DFT results

hexagonal BaAuGe in #194 | DFT-r2SCAN | ρ: 7.98 g cm⁻³ | E_hull (compound itself excluded from the hull): 35 meV/atom | E_coh per atom: 3.84 eV atom⁻¹ | total DOS at the Fermi energy: 0.77 per eV per atom
hexagonal AcAlSi in #187 | linear response in PBEsol | λep: 0.16
SnF3 in R-3 | a symmetry test for piezoelectricity | abs(d33): 0.0 pC/N | maximum thickness-mode coupling k_t² for longitudinal bulk acoustic waves: 0.0 % | largest d33 over all crystal orientations: 0.0 pC/N | e33,max: 0.00 C m⁻² | maximum effective transverse piezoelectric coefficient e31,f: 0.00 C m⁻² | highest longitudinal piezoelectric g constant: 0 mV m/N
cubic ordered Zr0.5Ti0.5N in #227 | DFT-r2SCAN | magnetization M: 0.00 μB per atom
triclinic K2PdH4F8 in #2 | r²SCAN+rVV10 | formation energy from the elements: -2.03 eV atom⁻¹
triclinic vanadium pentoxide (V2O5) in #1 | DFT-r2SCAN | volume: 12.8 Å3/atom [measured: V2O5 (Pmmn): volume 12.91 Å³/atom (diffraction)]
LiMgNiGe in F-43m | r²SCAN, for the best-conducting or the mean polarisation | lowest plasmon energy for the most conductive or the average polarisation: 15.47 eV
HgHf(BO3)2 in R-3 | DFT-r2SCAN | computed band gap: 2.88 eV
trigonal Ti3TaIn2C2 in #156 | DFT-PBEsol | product λ⟨ω²⟩ of EPC constant and mean square phonon frequency: 210 meV² | logarithmically averaged phonon energy ħω_log: 22.9 meV
SrMo2N2 in R-3m | DFT-PBEsol | formation energy from the elements: -0.51 eV atom⁻¹
hexagonal Cs5GeP3 in #189 | r²SCAN+rVV10 | ρ: 3.63 g cm⁻³ | E_hull (compound itself excluded from the hull): 112 meV/atom | E_coh per atom: 2.49 eV atom⁻¹
rhombohedral Y2GeI2 in #166 | r²SCAN+D4, averaged at 300 K | average hole effective mass: 0.97 m₀
tetragonal YTa2H6 in #139 | DFT-PBEsol | volume: 8.6 Å3/atom
Ca2ZnGe2 in P4/mbm | DFT-r2SCAN | maximum atomic magnetic moment μ_max: 0.03 μB | magnetization: 0.03 T | abs((N_↑ − N_↓)/(N_↑ + N_↓)) at EF: 8 %
tetragonal ordered LiMg0.5Zn0.5Pt2 in #123 | DFT-r2SCAN | r2SCAN square-wire resistivity ρ (w = 8 nm, T = 300 K): 15.2 μΩ-cm
orthorhombic K2PdP2 in #63 | DFT-r2SCAN | clamped-ion dielectric permittivity ε(∞): 6.85
orthorhombic SrMg2Pt in #63 | PBEsol with the coupling to phonons | electronic heat capacity coefficient γel: 7.48 mJ/(mol K²)
Li2O2 in P-62m, temperature: 300 | DFT-r2SCAN | lattice contribution to the thermal conductivity at room temperature, maximized over direction (Boltzmann equation, r2SCAN functional): 10.37 W m⁻¹ K⁻¹ | r2SCAN-BTE orientationally averaged lattice thermal conductivity at room temperature in the isotopically pure limit: 7.98 W m⁻¹ K⁻¹ | fractional four-phonon contribution to the inverse lifetime of heat-carrying phonons at room temperature from Boltzmann transport theory at the r2SCAN level: 12 % | phonon mean-free-path at a normalised accumulated thermal conductivity of 0.5 at room temperature (Peierls–Boltzmann equation, r²SCAN): 7.6 nm
orthorhombic KF3 in #58 | r²SCAN+rVV10 | magnetization M: 0.00 μB per atom
orthorhombic RbHgScSe3 in #63 | r²SCAN+rVV10 | volume: 27.5 Å3/atom
triclinic ZnNbCl7 in #1 | r²SCAN+D4 | ρ: 2.89 g cm⁻³
monoclinic magnesium indium selenide (MgIn2Se4) in #11, gap: HSE06, wavelength: 1550, thickness: 500 | r²SCAN with independent particles and HSE06's gap | polarization anisotropy of the absorption onset: 0.22 eV | α at λ = 1550 nm: 0.00 per μm | photovoltaic efficiency limit for an absorber thickness of 500 nm: 21.4 % | high-frequency dielectric constant ε∞ in the independent-particle approximation: 6.31
trigonal TbCuTe2 in #156 | DFT-r2SCAN (remark: 4f moments left out) | magnetization M: 0.00 μB per atom
rock-salt lutetium bismuthide in #225 | DFT-r2SCAN | ρ(300 K): 25.5 μΩ-cm [measured: resistivity 21.6 μΩ cm (single crystal, 300 K, four-probe)]